Simulation summary

HSE12s+SOC gives CdZn$_{2}$Se$_{3}$ (space group P31m) a calculated bandgap energy of 2.0 eV.

PET-OMat-S (machine-learned potential) gives Ag$_{2}$CuZn$_{3}$ (space group Cmmm) a G$_{VRH}$ of 24.26 GPa, an E$_{VRH}$ of 66.88 GPa, a Poisson's ratio (Voigt–Reuss–Hill average) of 0.379, a longitudinal sound speed in the polycrystalline material of 3.776 km s⁻¹, a v$_{t}$ (polycrystal) of 1.669 km s⁻¹ and a θ$_{D}$^el of 226.9 K.

hybrid DFT (HSE06) predicts that a neutral Sb vacancy in RaCdSbF (space group P4/nmm) (32-atom cell) has a calculated largest E$_{g}$ near the Fermi energy of 0.501 eV and a calculated electronic gap between occupied and empty levels of 0.000 eV.

r2SCAN+D3(BJ) predicts that a neutral Hf-site vacancy (site 2 of 4) in Hf$_{4}$TaSe$_{5}$Te$_{5}$ (space group P3m1) (supercell size: 45 atoms) has an average outward displacement of the defect's nearest neighbors of 0.348 angstrom and a largest displacement magnitude among host-lattice atoms of 0.814 angstrom.

hybrid DFT (HSE06) predicts that a Ru$_{2}$NiAl$_{2}$(110) slab (space group I4mm) (8.3 Å thick layer) (remark: doubtful: it includes the strain energy of another functional's geometry) has a γ$_{surf}$ of 2.1 J/m².

TASK gives a sheet of Te2Se (space group R3m) (1 layer) (remark: doubtful) an E$_{vac}$ − E$_{CBM}$ of 4.6 eV.

TM predicts that the (100) surface of LaTi2Rh2 (space group I4/mmm) (4.3 Å film) (remark: doubtful: it includes the strain energy of another functional's geometry) has a γ$_{surf}$ of 1.8 J/m².

rev-vdW-DF2 gives ordered Bi$_{2}$S$_{0.5}$Te$_{2.5}$ (space group Cm) a cell volume per atom of 33 Å³/atom.

DFT (r2SCAN) gives a neutral Sc vacancy (next to 2 As, 1 Ge and 3 Te) in Sc4GeAsTe2 (space group P2/m) (32-atom cell) an average outward displacement of the defect's nearest neighbors of 0.015 angstrom and a largest displacement magnitude among host-lattice atoms of 0.061 angstrom.

DFT (PBEsol) predicts that the (11-20) surface of TlCdCrCl6 (space group P312) (13.0 Å film) has an IP of 6.3 eV.

DFT (LDA) gives YNp$_{3}$Sb$_{4}$ (space group Pm$\bar{3}$m) a total magnetic moment per atom of 1.5 Bohr magnetons per atom.

optB88-vdW gives spinel MgV2O4 (space group Fd-3m) (remark: not the ground state) an electronic density of states near the Fermi level (within about 0.4 eV) of 0.638 states/eV per atom, an electron spin polarization in an energy window around E$_{F}$ of 72.61 % and a maximum atom-resolved spin moment of 1.698 Bohr magnetons. Experimentally, it has an ordered moment of 0.47 μB (for V, the component along c, at a low temperature, by neutron diffraction, on a single crystal).